| formula | space group | case | observed | functional | remark | result |
|---|---|---|---|---|---|---|
| orthorhombic VNbO₄ | Pmma, orthorhombic | - | - | DFT (LDA) | - | magnetization M 0.31 Bohr magnetons per atom |
| CrSi2 | P6422 | neutral Si vacancy, 27-atom cell | - | DFT-PBEsol | - | mean outward displacement of first-shell atoms from the defect site -0.060 Å; maximum displacement of a host atom from its unrelaxed position 0.213 Å |
| orthorhombic In₄GaP₂As₃ | Imm2, orthorhombic | (100) facet, 4.2 Å slab | - | PBE+D3 | - | conduction band minimum below the vacuum level 3.91 eV |
| Fe2CoNi | P4/mmm | (110) surface, 6.2 Å film | - | AM05 | doubtful: it includes the strain energy of another functional's geometry | surface formation energy 2.62 J/m² |
| monoclinic MgZn₅O₆ | C2, monoclinic | - | - | PBE+D3(BJ) | - | computed band-gap energy 1.08 eV |
| hexagonal CoFe | P6̄m2, hexagonal | (112̄0) facet, 6.1 Å slab | - | SevenNet-0 (machine-learned potential) | - | surface formation energy 2.61 J/m² |
| β-MoSi2 | P6222 | neutral Mo vacancy, 27-atom cell | - | DFT (r2SCAN) | - | mean outward displacement of first-shell atoms from the defect site -0.050 Å; maximum displacement of a host atom from its unrelaxed position 0.112 Å |
| hydrophilite (calcium chloride) | - | point defect Se_{Cl}, substituted fraction x = 1/16 | undoped CaCl2 (Pnnm): band gap = 10.5 eV (single crystal, XPS and quantum yield) | DFT-PBEsol | - | computed largest spacing between adjacent energy levels near the Fermi level 3.531 eV; computed ε(lowest unoccupied) − ε(highest occupied) 0.696 eV |
| AlN | F-43m | (110) surface, 4.6 Å film | bulk AlN (zincblende, F-43m): band gap = 5.4 eV (298 K) | DFT (LDA) | - | computed band-gap energy 1.64 eV |
| V3B2 | P4/mbm | Ti substituting for V (6-fold site), 1 in 18 | - | DFT-PBEsol | - | DOS within ~0.4 eV of EF 0.433 states/eV per atom |
| alpha-germanium monotelluride | R3m, rhombohedral | point defect V_{Te}×, supercell size: 32 atoms, chemical potential limit: Te-rich | - | DFT-PBE | - | energy of formation 2.48 eV |
| PbSnTe2 | P4/mmm | - | - | hybrid DFT (HSE06) | - | computed minimum vertical band gap 0.345 eV |
| monoclinic Ta₄Nb₂O₁₅ | Cm, monoclinic | - | - | DFT-PBEsol | - | harmonic mean of the directional hole effective masses 2.043 m_e; mixing energy relative to Ta₂O₅ and Nb₂O₅ in the Cm structure 3.051 meV/atom |
| orthorhombic Nb₂MoSi₆ | C222, orthorhombic | point defect V_{Nb}×, 36 atoms per supercell | - | optB88-vdW | - | DOS within ~0.4 eV of EF 0.297 states/eV per atom |
| orthorhombic PtAgCuZn | Pmm2, orthorhombic | - | - | PET-MAD-S 1.6 (machine-learned potential) | without LO-TO splitting | highest phonon wavenumber at q = 0 (without LO–TO splitting) 199 1/cm |
| 3R-niobium disulphide | - | 2D slab, layer count 1 | - | rev-vdW-DF2 | - | DOS within ~0.2 eV of EF 0.861 states/eV per atom |
| monoclinic bismuth trisulfide (Bi₂S₃) | C2/m, monoclinic | - | Bi2S3 (Pnma): volume = 25.36 Å³/atom (diffraction) | PET-OMAD-S+D3(BJ) (machine-learned potential) | - | volume 22.8 Å3/atom |
| B1 indium(III) nitride | - | (110) facet, 11.5 Å slab | - | DFT-PBE | - | DOS within ~0.2 eV of EF 0.170 states/eV per atom |
| cubic Na₂HgSn | F4̄3m, cubic | (110) facet, 7.6 Å slab | - | DFT-PBEsol | - | DOS within ~0.2 eV of EF 0.325 states/eV per atom |
| triclinic Sn₄S₇O | P1, triclinic | - | - | MACE-MPA-0+D3(BJ) (machine-learned potential) | - | G_VRH 18.58 GPa; aggregate Young's modulus Y (VRH) 51.34 GPa; Γ-point frequency of the computational cell's topmost phonon branch 493.1 1/cm; mixing energy relative to SnO₂ and SnS₂ in the Pbcn structure 54.09 meV/atom; isotropic Poisson ratio (VRH) 0.382; aggregate compressional wave velocity VP 4.490 km s⁻¹ |
| orthorhombic Ba₄AlFeNb₂O₁₂ | Amm2, orthorhombic | - | - | DFT-PBE | - | computed band-gap energy 0.34 eV |
| monoclinic Si₃GeC₂O₄ | C2, monoclinic | 2D slab, 2 ML | - | r2SCAN+D3(BJ) | doubtful | E_vac − E_VBM 6.30 eV |
| MnNiTe2 | R3m | sheet, 1 layer | - | rev-vdW-DF2 | - | mean nearest-neighbor separation 2.562 Å; separation of the outermost nuclei along the surface normal 3.818 Å; lattice parameter along the a axis 3.924 Å |
| hexagonal silicon carbide (SiC) | P6₃/mmc, hexagonal | point defect Si_{C}×, 36 atoms per supercell | - | DFT-PBE | - | DOS within ~0.4 eV of EF 0.121 states/eV per atom |
| tetragonal NbMoRu₂ | P4/mmm, tetragonal | point defect Mn_{Nb}, substituted fraction x = 1/8 | - | PET-OMat-S (machine-learned potential) | - | substitution energy E_sub -0.18 eV |
| orthorhombic KNaLi₂Te₂ | Pmma, orthorhombic | - | - | AM05 | - | computed largest spacing between adjacent energy levels near the Fermi level 2.073 eV; computed ε(lowest unoccupied) − ε(highest occupied) 2.073 eV |
| rhombohedral ordered In₀.₄Ga₀.₆N | R3m, rhombohedral | point defect O_{N} (site 2 of 5), 20% O substitution | - | DFT (LDA) | - | computed ε(lowest unoccupied) − ε(highest occupied) 0.000 eV |
| In3As2Sb | Pm | Te substituting for Sb (site 1 of 2), 1 in 4 | - | PET-OMAD-S (machine-learned potential) | - | substitution energy E_sub -0.44 eV |
| orthorhombic Ga₃As₂Sb | Imm2, orthorhombic | (100) facet, 8.2 Å slab | - | PET-MAD-S 1.6 (machine-learned potential) | - | surface formation energy 0.60 J/m² |
| molybdic oxide-II | - | 2D slab, 3 ML | MoO3 (Pnma): ionisation energy = 9.5 eV | DFT (r2SCAN) | - | E_vac − E_VBM 8.86 eV |
| orthorhombic BaSrRu₂O₆ | Imm2, orthorhombic | point defect V_{O}× (site 1 of 3), supercell size: 30 atoms, reference: pure elements | - | DFT (r2SCAN) | doubtful: it includes the strain energy of another functional's geometry | energy of formation 3.76 eV |
| YCoO3 | R-3c | (11-20) surface, 5.3 Å film | - | DFT-PBEsol | - | mean nearest-neighbor separation 1.932 Å; z_max − z_min of the slab's atomic positions 4.604 Å; minimum atomic pair distance r_min 1.839 Å |